DFT results

Calculations on the (11-20) surface of Ga5P2As2Sb (space group R3m) (4.1 Å film) with DFT-LDA yield an ionization energy of 5.4 eV. With LAK, we obtain for marcasite-type RuSb2 (remark: doubtful: it includes the strain energy of another functional's geometry) a ΔH_f of -0.2 eV atom⁻¹. As measured, it has a formation enthalpy of -50.4 kJ/mol, or -0.174 eV per atom (give or take 0.016, by direct synthesis calorimetry). Calculations on monoclinic In5GaSb3As3 (space group Cm) with GGA-PBEsol yield an enthalpy of mixing ΔH_mix from the Cm end members In5GaAs6 and In5GaSb6 of 14.74 meV atom⁻¹. Calculations on a neutral Ga antisite on the P site (Ga_P) in cubic In3GaP4 (space group P-43m) (32-atom cell) with GGA-PBE (remark: doubtful: the moment doesn't fit the electron count, so bands are partly filled on this k-mesh) yield a computed E_LUMO − E_HOMO of 0.000 eV. Calculations on a neutral vacant Se site (Va_Se) in a sheet of InGaSeTe (36-atom cell) with r2SCAN+rVV10 (remark: doubtful) yield a CBM depth below vacuum of 4.7 eV. Calculations on the (001) rutile MgF2 surface (7.7 Å film) with GGA-PBE yield a computed minimum vertical band gap of 5.909 eV. In the lab, bulk MgF2 (P42/mnm) shows a band gap of 12.4 eV (reflectance). With optB86b-vdW, we obtain for the (100) rutile TiO2 surface (space group P42/mnm) (11.6 Å film) an ionization energy of 7.8 eV. When TiO2 (P42/mnm) is measured, the ionisation energy is 8 eV ((110) face). With MACE-MPA-0 (machine-learned potential), we obtain for Hg3Zn2SeTe4 (space group R3m) (remark: without LO-TO splitting) a highest-frequency Γ mode without LO–TO splitting of 171 cm^-1. Calculations on the (111) cubic Au surface (space group Fm-3m) (4.7 Å film) with DFT-LDA yield an average DOS within approximately ±0.2 eV of the Fermi level of 0.306 states/eV per atom. Calculations on the (110) cubic CaHfIrZn surface (space group F-43m) (7.0 Å film) with PET-OMat-S (machine-learned potential) yield a surface energy of 0.8 J m⁻². With GGA-PBEsol, we obtain for a S substitutional on N (S_N) (site 2 of 2) in trigonal B3N2P (space group P3m1) (1 in 8) a substitution energy of 3.4 eV. Calculations on trigonal Cs2CdHgBr6 (space group P-3m1) with GGA-PBEsol yield a volume per atom of 34 Å³/atom. Calculations on WVS4 (space group P-6m2) with PBE+D3(BJ) yield an average DOS within approximately ±0.4 eV of the Fermi level of 0.299 states/eV per atom, a DOS spin polarization near E_F of -18.92 % and a maximum site-projected spin moment of 0.678 μ_B. Calculations on the (11-20) wurtzite GaAs surface (4.0 Å film) with GGA-PBEsol yield a surface energy of 0.5 J m⁻². Experimentally, GaAs (F-43m) has a surface energy of 0.76 J/m² ((110) face, fracture surface energy). Calculations on a sheet of SnBiSbTe4 (space group R3m) (1 layer) with rev-vdW-DF2 (remark: doubtful) yield an energy of cleavage of 0.4 J m⁻². Calculations on a neutral Br antisite on the Cl site (Br_Cl) (site 1 of 3) in monoclinic Na6Cl5Br (space group C2/m) (36-atom cell, from the pure elements) with RPBE (remark: doubtful: it includes the strain energy of another functional's geometry) yield an energy of formation of 0.6 eV. Calculations on orthorhombic FeTeS (space group Pmn21) with HSE yield a computed band gap of 1.4 eV. With DFT-LDA, we obtain for the (11-20) rhombohedral Al4C3 surface (space group R-3m) (5.0 Å film) a mean NN distance of 1.938 angstrom, a slab thickness between the outermost nuclei of 3.482 angstrom and a min. internuclear distance of 1.909 angstrom. Calculations on a two-dimensional (2D) nanosheet of tetragonal NiSe (space group P4/nmm) (1 layer) with PBE+D3(BJ) (remark: doubtful) yield an energy of cleavage of 0.9 J m⁻². Calculations on the (11-20) surface of CuPt-ordered Ga2AsSb (space group R3m) (10.4 Å film) with GGA-PBEsol yield an ionization energy of 4.7 eV. Calculations on the (0001) alpha-quartz SiO2 surface (space group P3221) (7.3 Å film) with HSE06@PBE yield a computed band gap of 5.6 eV. Experimentally, bulk SiO2 (quartz, P3121) has a band gap of 9.0 eV (approximate). With GGA-PBE, we obtain for the (11-20) hexagonal IrPtAu2 surface (space group P-6m2) (4.1 Å film) a computed band gap of 0.0 eV. With r²SCAN, we obtain for a neutral Mg antisite on the Ca site (Mg_Ca) in hexagonal CaMg2 (space group P63/mmc) (36-atom cell, Mg-rich) an energy of formation of 0.2 eV. Calculations on a two-dimensional (2D) nanosheet of O1-CoO2 (space group P-3m1) (2 layers) with vdW-DF-cx yield an energy of cleavage of 0.5 J m⁻².